First-principles data

compound  space group  system  method  remark  result  observed
BCuSe2  Pna2_1  -  r2SCAN  -  reciprocal of the direction-averaged inverse hole effective mass 0.406 mₑ  -
Al3GaP2Sb2  Pm  -  HSE12  doubtful: it includes the strain energy of another functional's geometry  formation energy referenced to the Pmn21 phases of Ga2PSb and Al2PSb 15.25 meV/atom  -
Li2ScMnSe4  P2/m  -  PBEsol  -  electronic DOS in a window of about ±0.4 eV centered on the Fermi energy 0.236 states/eV per atom; spin polarization near the Fermi level 75.97 %; highest spin moment of any atom 3.751 Bohr magnetons  -
SSb4SeTe4  Cm  2D form, 1 layer  r²SCAN+D3(BJ)  -  average electron effective mass 0.13 mₑ  -
P4Rh6Yb  P3  Se substitutional on P (9-fold site), 1 in 12  HSE06  -  ΔE_sub 2.21 eV  -
ordered SrTe0.5Se2.5  Cmm2  -  r²SCAN+rVV10  -  reciprocal of the direction-averaged inverse hole effective mass 0.634 mₑ; median optical transition energy 3.689 eV; formation energy referenced to the P-421m phases of SrTe3 and SrSe3 -28.64 meV/atom  -
PdAu2  R-3m  (10-11) surface, 13.5 Å film  BEEF-vdW  -  calculated band gap 0.00 eV  -
Al6NiTa  C2  -  HSE06  -  E_form -0.29 eV/atom  -
Zr4Ru7Ge6  Im-3m  neutral Ru-on-Ge antisite, 34-atom cell  r2SCAN  -  electronic DOS in a window of about ±0.4 eV centered on the Fermi energy 0.515 states/eV per atom  -
BrClO2Sc2  Pmm2  -  r²SCAN+D3(BJ)-ATM  doubtful  reciprocal of the direction-averaged inverse hole effective mass 1.724 mₑ  -
AlAu2Zn2  P2/c  Si substitutional on Al, 1 in 6  r2SCAN  -  electronic DOS in a window of about ±0.4 eV centered on the Fermi energy 0.271 states/eV per atom  -
LaYMn2Al6  Fm-3m  -  WC  -  volume 18.9 Å^3/atom  -
baddeleyite-type NOTa  -  -  r2SCAN  -  calculated minimum direct band gap 2.549 eV  smallest direct gap = 2.67 eV (powder, optical)
In5Al3As4Sb4  R3m  Se substituting for Sb (site 4 of 4), 1 in 12  PBEsol  doubtful: it relaxed to a cell whose proportions differ from the given one's by over 8%  ΔE_sub -0.22 eV  -
Heusler Co2FeGe  Fm-3m  Sn substitutional on Ge, 1 in 8  PBEsol+DMFT  -  largest lasting magnetic moment of any d shell in the paramagnetic regime 2.577 Bohr magnetons; max. instantaneous d moment 2.763 Bohr magnetons  -
CoLaSb2  P4/nmm  -  HSE03  -  magnetic moment 0.49 μB/atom  -
CdF6LiRb2  Fm-3m  K substitutional on Li, 1 in 4  HSE12  -  electronic DOS in a window of about ±0.4 eV centered on the Fermi energy 0.302 states/eV per atom  -
Ag2SbSn  P2_1/m  neutral Ag on the Sn site, 32-atom cell  LDA  -  electronic DOS in a window of about ±0.4 eV centered on the Fermi energy 0.371 states/eV per atom  -
Ga7P2Sb5  Cm  Si substitutional on Ga (site 1 of 7), 1 in 21  PBEsol  -  ΔE_sub 0.90 eV  -
CdCs2F6Li  Fm-3m  -  WC  -  electronic DOS in a window of about ±0.4 eV centered on the Fermi energy 0.994 states/eV per atom  -
As4Hf4Ir3Rh  P-43m  -  LAK  -  formation energy referenced to the F-43m phases of HfRhAs and HfIrAs 0.356 meV/atom  -
NiPd2Te2 (110)  Ibam  10.9 Å film  PBEsol  -  electronic DOS in a window of about ±0.2 eV centered on the Fermi energy 0.577 states/eV per atom  -
S4Te2VZr2  Cm  -  rVV10  -  bulk modulus 26 GPa  -
La2Cu3Pd3Ni4  Cmmm  -  r2SCAN  -  volume 15.8 Å^3/atom  -